formula  symmetry  functional  remark  result  experiment
MgMnGe  P4/nmm  PBE  -  largest atomic magnetic moment 2.06 μB; μ$_{0M}$ 0.00 T; absolute value of the spin polarization at E$_F$ 0.0 %; energetic preference for ferromagnetism over the lowest-lying alternative ordering -11 meV per magnetic atom  ordered moment 3.3 μB (powder, for Mn, 2 K, neutron diffraction)
terbium chromate(V)  I4$_1$/a  r²SCAN+U  4f moments left out; the magnetic order is undecided  magnetization M 0.00 μB/atom  -